At the LAK level, Au$_6$PdLi (I4/mmm) (remark: doubtful: it includes the strain energy of another functional's geometry) shows a ΔE$_f$ of -0.1 eV/atom. Experimentally, Ir3Ti (Pm-3m) has a volume of 14.36 Å³/atom (diffraction). At the MS2 level, L12 Ir$_3$Ti (Pm-3m) shows an average volume per atom of 14 Å3/atom. At the PBEsol level, RuAu$_2$Br$_6$ (R-3) shows a net spin moment of 0.0 μB per atom. At the MGGAC level, Sc3In2N5 (I4/mmm) shows a hole conductivity effective mass (directional harmonic mean) of 0.554 mₑ. According to CHGNet 0.3.0 (machine-learned potential), Ru$_2$La$_2$GeSi (P4mm) (external pressure of 4 GPa) has a minimum optical phonon frequency ω$_{min}$ at the Γ point (imaginary modes negative) of 51.11 cm^-1. At the r2SCAN level, SnSi$_4$C$_2$Ge$_3$ (Imm2) shows an average volume per atom of 17 Å3/atom. At the r2SCAN+D3(BJ) level, SrAgAsO4 (Cmcm) (remark: without LO-TO splitting) shows a maximum zone-center phonon frequency (no LO-TO splitting) of 841 cm^-1. According to BLYP, Cu$_2$AgNi (P2/m) has a ΔE$_f$ of 0.1 eV/atom. According to PBEsol, VCsN$_2$ (Fd-3m) has a highest Γ-point phonon frequency of the simulation cell of 1034 cm^-1. At the LAK level, AgCaCoH6 (F-43m) shows a ΔE$_f$ of -0.3 eV/atom. According to PBEsol, La2OSeF2 (R-3m) has an elastic modulus C$_{13}$ of 57.11 GPa, an elastic modulus C$_{33}$ of 160.2 GPa, an elastic modulus C$_{44}$ of 46.02 GPa, a Poisson's ratio (Hill) of 0.295, a longitudinal acoustic velocity (polycrystalline average) of 5.071 km s⁻¹ and a polycrystalline shear wave velocity of 2.735 km s⁻¹. According to PBEsol, Zr2Co2NiPd (C2/m) has an average volume per atom of 14 Å3/atom. At the r2SCAN+D3(BJ) level, SnMgBr$_6$ (R-3) ((0001) biaxial strain, ε$_∥$ = +3%, ε$_⊥$ = 0) shows a calculated band gap of 1.6 eV. According to PBEsol, SnZnHf₄O₂ (P6̄m2) has an elastic modulus C$_{33}$ of 214.3 GPa, an elastic modulus C$_{44}$ of 55.44 GPa, a Poisson's ratio (Hill) of 0.345, a longitudinal acoustic velocity (polycrystalline average) of 4.148 km s⁻¹, a polycrystalline shear wave velocity of 2.016 km s⁻¹ and a Debye temperature (elastic) of 268.9 K. At the HSE06 level, WAl (Pmma) (on the lattice of WIr) shows a density of states within about 0.2 eV of the Fermi energy of 0.432 states/eV per atom and a Fermi velocity averaged over the Fermi surface of 6.190 10⁵ m/s. According to PBEsol, Pd6CuAu2Zn3 (Cmmm) (at 5 GPa) has a minimum optical phonon frequency ω$_{min}$ at the Γ point (imaginary modes negative) of 80.12 cm^-1.